Calculated properties

When Pd2CuIn [P4/mmm] (+2% biaxial strain in the (110) plane, other dimensions held) is calculated with PBEsol, the computed band gap is 0.0 eV.
We ran SCAN+rVV10 on Al3AgMn2 [#123] (-4.5% uniaxial strain along [001], other dimensions held) and found that its density of states within about 0.2 eV of the Fermi level is 0.417 states/eV per atom, its spin polarisation near the Fermi level is -31.37 % and its largest spin moment on one atom is 2.427 μB.
We ran HSE06 on PbCuYS3 [#11] and found that its density is 5.808 g/cm³, its mean distance to the nearest neighbour is 2.521 Å, its lattice constant a is 3.923 Å, its lattice constant b is 10.23 Å, its lattice constant c is 6.787 Å and its β of the conventional cell is 106.8 °. In experiments on PbCuYS3 (orthorhombic), the density is 5.818 g/cm³ (calculated from X-ray cell).
When SnZn8Sr4GeSi6 [#121] (at 2.5 GPa) is calculated with SevenNet-l3i5 (machine-learned potential), the volume is 19 Å³ per atom.
We ran optB88-vdW on AlAsSiS [P3m1] and found that its mean electron effective mass is 0.57 electron masses.
We ran PBEsol on HfRhPb [Pnma] (-0.75% uniaxial strain along [100]) and found that its volume is 20 Å³ per atom.
When Al7P4Sb3 [#146] (-1% biaxial strain in the (11-20) plane) is calculated with mBJ, the computed smallest direct gap is 2.135 eV.
When zircon-type ScVO4 [I41/amd] (-3.6% uniaxial strain along [001]) is calculated with r2SCAN, the volume is 12 Å³ per atom. Experimentally, unstrained ScVO4 (I41/amd) has a volume of 11.79 Å³/atom (296 K, diffraction).
We ran rev-vdW-DF2 on NbMo3Se7Te [P3m1] (+1% biaxial strain in the (0001) plane) and found that its volume is 22 Å³ per atom.
When C28H12F4N4O2S2 [#2] (at 2 GPa) is calculated with HSEsol (remark: doubtful), the hole mass (harmonic mean over directions) is 1.357 m_e.
When AlSbSSe3 [P1] is calculated with r2SCAN (remark: doubtful), the hole mass (harmonic mean over directions) is 1.285 m_e.
When TiScO3 [#31] is calculated with r2SCANh, the computed band gap is 0.8 eV.